First-principles data

In experiments on SiS2 (I-42d) at ambient pressure, the volume is 21.34 Å³/atom (diffraction). PET-MAD-S 1.6 (machine-learned potential) gives tetragonal silicon(IV) sulfide (at 3 GPa) a cell volume per atom of 20.5 Å3/atom.